{"formula": "rhombohedral SnGe(112̄0) surface", "sg": "R3̄m, No. 166", "case": "4.4 Å film, hydrogen-capped", "xc": "r²SCAN", "ionisation energy [eV]": 5.15}
{"formula": "rhombohedral MgScGaO₄(112̄0) surface", "sg": "R3m, No. 160", "case": "5.0 Å film", "xc": "GGA-PBE", "ionisation energy [eV]": 5.64}
{"formula": "orthorhombic SnGeSe₂", "sg": "Pmc2₁, No. 26", "case": "freestanding sheet, 2 layers", "xc": "rev-vdW-DF2", "remark": "doubtful", "ionisation energy [eV]": 4.92}
{"formula": "CoCl₂", "case": "freestanding sheet", "xc": "PW91", "ionisation energy [eV]": 6.11}
{"formula": "orthorhombic GaAl₄P₅(100) surface", "sg": "Imm2, No. 44", "case": "3.9 Å film", "xc": "revPBE+D3(BJ)", "ionisation energy [eV]": 5.89}
{"formula": "MgSiO₃", "case": "(100)-oriented film, about 12 Å thick (on the ordered crystal's own axes)", "xc": "GGA-PBE", "ionisation energy [eV]": 7.70}
{"formula": "rhombohedral Sr₂OS(112̄0) surface", "sg": "R3̄m, No. 166", "case": "5.9 Å film", "xc": "GGA-PBEsol", "ionisation energy [eV]": 3.88}
{"formula": "TiSn3S7Se", "sg": "Cm", "case": "sheet, 1 layer", "xc": "GGA-PBEsol", "ionisation energy [eV]": 6.50}
{"formula": "trigonal ZnSiN₂(112̄0) surface", "sg": "P3m1, No. 156", "case": "9.1 Å film", "xc": "HSE06@PBE", "ionisation energy [eV]": 6.14}
{"formula": "Sn2S3Se", "sg": "Pmc21", "case": "sheet, 2 layers", "xc": "PBE+D3(BJ)", "remark": "doubtful", "ionisation energy [eV]": 6.11}
{"formula": "3R-MoS2", "sg": "R3m", "case": "sheet, 4 layers", "xc": "LDA", "remark": "doubtful", "ionisation energy [eV]": 5.16, "experimental value": "MoS2 (2H monolayer, P63/mmc): ionisation energy 6.02 eV (monolayer, UPS)"}
{"formula": "orthorhombic CsSrCl₃(110) surface", "sg": "Cmcm, No. 63", "case": "12.4 Å film", "xc": "HSE06@PBE", "ionisation energy [eV]": 7.70}
{"formula": "In2AlP2As", "sg": "Cm", "case": "(010) surface, 8.2 Å film", "xc": "GGA-PBEsol", "ionisation energy [eV]": 5.29}
{"formula": "w-InN(112̄0) surface", "case": "3.6 Å film", "xc": "PBE+D3(BJ)", "ionisation energy [eV]": 5.40}
{"formula": "cubic RbAu(110) surface", "sg": "Pm3̄m, No. 221", "case": "17.8 Å film", "xc": "GGA-PBE", "ionisation energy [eV]": 3.50}
{"formula": "tetragonal Sc₃InAlN₅(110) surface", "sg": "I4mm, No. 107", "case": "8.9 Å film", "xc": "GGA-PBEsol", "ionisation energy [eV]": 3.90}